Crystal & Space group & System & experiment & Theory & Remark & Result \\
\hline
YIrAl4Si2 & P4/mmm & - & - & r²SCAN+SOC & - & computed band-gap energy 0.00 eV \\
FeAsTe & P21/c & -3% uniaxial strain along [010], other dimensions held & - & HISS & - & frequency of the lowest Γ-point optical mode (negative values denote imaginary frequencies) 112.7 1/cm \\
PbSn2Fe3 & P-6m2 & - & - & MACE-MPA-0 (machine-learned potential) & - & frequency of the lowest Γ-point optical mode (negative values denote imaginary frequencies) 71.83 1/cm \\
AlIn5P4Sb2 & P3m1 & -1.5% uniaxial strain along [1-100] & - & r²SCAN & without LO-TO splitting & highest phonon wavenumber at q = 0 (without LO–TO splitting) 428 1/cm \\
ScRhGa5 & P4/mmm & - & - & PBEsol+DMFT & - & largest lasting magnetic moment of any d shell in the paramagnetic regime 0.031 Bohr magnetons; largest instantaneous d-shell moment m_inst 1.142 Bohr magnetons; mass enhancement factor 1.014 \\
Zr4InScN6 & C2/m & - & - & HSE06 & - & mean density of states in a window of roughly ±0.4 eV centred on EF 0.176 states/eV per atom \\
YVO4 & I41/amd & - & thermal conductivity 9.5 W/(m K) (single crystal, along c, undoped, approximate literature average), thermal conductivity 8.9 W/(m K) (in the basal plane, 295 K, quasi-one-dimensional flash method) & PET-OMAD-S (machine-learned potential) & - & directionally averaged lattice thermal conductivity κL at room temperature 8.163 W/m·K; lattice thermal conductivity perpendicular to the c axis at room temperature 6.634 W/m·K; lattice thermal conductivity κL along c at room temperature 11.22 W/m·K; orientation-averaged phonon thermal conductivity at room temperature for isotopically pure material 8.174 W/m·K \\
Cu3Au-type SnPd3 & - & -1.5% biaxial strain in the (111) plane & - & LDA & without LO-TO splitting & highest phonon wavenumber at q = 0 (without LO–TO splitting) 232 1/cm \\
Cd4Co & I4/m & +0.75% biaxial strain in the (001) plane & - & r²SCAN & - & mean density of states in a window of roughly ±0.2 eV centred on EF 0.373 states/eV per atom; total energy per atom referenced to zero strain 0.204 meV/atom; average of the two in-plane principal stresses (tension taken as positive) 0.123 GPa \\
SrZrO3 & Imma & - & SrZrO3 (Pnma): density 5.48 g/cm³ & HSE06 & - & a-axis lattice constant 5.820 Å; b-axis length 8.175 Å; unit-cell parameter c 5.831 Å; mass per unit volume 5.431 g/cm3; average distance from each atom to its closest neighbor 2.175 Å \\
GaZnBa & C2/m & - & - & HISS & doubtful: it relaxed to a cell whose proportions differ from the given one's by over 8% & mean density of states in a window of roughly ±0.2 eV centred on EF 0.528 states/eV per atom \\
pyroxene-type GaBiO3 & - & +2.4% uniaxial strain along [001], other dimensions held & - & r²SCAN+D4 & - & total energy per atom referenced to zero strain 2.669 meV/atom; uniaxial stress (+ tensile, − compressive) 2.547 GPa \\
ZnHgMg2SeTe3 & Cm & - & - & r²SCAN+rVV10+SOC & - & electron effective mass m* 0.09 m_0 \\
OsFeMn2Si8 & I4/mmm & - & - & r²SCAN & - & atomic volume 13.1 A^3/atom \\
Ni8MoCr & P4/m & - & - & BEEF-vdW & - & atomic volume 11.4 A^3/atom \\
BaCdS2O8 & R-3 & - & - & LDA & - & computed band-gap energy 4.44 eV \\
Co2CaGe2 & I4/mmm & - & - & WC & - & computed band-gap energy 0.00 eV \\
Li2TeBr4I2 & I4/m & - & - & PBEsol & - & formation energy per atom -0.88 eV atom⁻¹ \\
AgYS2 & P3m1 & - & - & PET-OMAD-S (machine-learned potential) & - & second-order elastic constant C44 13.41 GPa; Poisson's ratio νH in the Hill approximation 0.360; polycrystalline longitudinal sound velocity 4.487 km s⁻¹; vt (polycrystal) 2.096 km s⁻¹; Debye characteristic temperature from elastic data 249.7 K \\
lead orthogermanate (Pb2GeO4) & P1 & - & - & r²SCAN+rVV10 & - & atomic volume 16.1 A^3/atom \\
ZnNiTi4 & P4/mmm & - & - & r²SCAN & - & electron-phonon resistivity at 300 K 46.1 μΩ cm \\
BZO (BaZrO3) & R-3 & - & BaZrO3 (cubic perovskite, Pm-3m): band gap 5.3 eV & PBEsol & - & computed band-gap energy 4.36 eV \\
CuAuRb2Se2 & C2/m & +1% uniaxial strain along [001] & - & PBEsol & without LO-TO splitting & highest phonon wavenumber at q = 0 (without LO–TO splitting) 315 1/cm \\
SnHf2S4Se2 & Cm & - & - & HISS & - & computed band-gap energy 1.67 eV \\
SnSi3Ge6 & Cm & +1.12% shear strain between [010] and [100] & - & r²SCAN & without LO-TO splitting & highest phonon wavenumber at q = 0 (without LO–TO splitting) 400 1/cm \\
Zr3HfS3Se5 & P3m1 & - & - & r²SCAN+D3(BJ) & - & reciprocal of the direction-averaged inverse hole effective mass 0.292 m_0; VRH shear modulus G 24.65 GPa; VRH Young's modulus 60.11 GPa; second-order elastic constant C11 129.2 GPa; second-order elastic constant C12 26.06 GPa \\
BiOsBa2O6 & R-3 & -0.75% uniaxial strain along [1-100] & - & PBEsol & not the ground state & net spin moment 0.30 Bohr magnetons per atom \\
Rb3OBr & Pm-3m & - & - & PBEsol & - & B0 19 GPa \\
L12 ZrRh3 & Pm-3m & +3.6% biaxial strain in the (111) plane & - & HSE03 & - & frequency of the lowest Γ-point optical mode (negative values denote imaginary frequencies) 130.4 1/cm \\
GaZn2CuSr & Imm2 & - & - & HSE12+SOC & - & computed band-gap energy 0.00 eV \\
SnZn2AuCa & I4mm & on the lattice of CaAuZn2Ge & - & HSE12s & - & frequency of the lowest Γ-point optical mode (negative values denote imaginary frequencies) 52.50 1/cm \\
β-cristobalite silicon dioxide & I-42d & +3% uniaxial strain along [100] & unstrained SiO2 (α-quartz, P3121): band gap 8.9 eV & PBEsol & - & computed band-gap energy 5.67 eV \\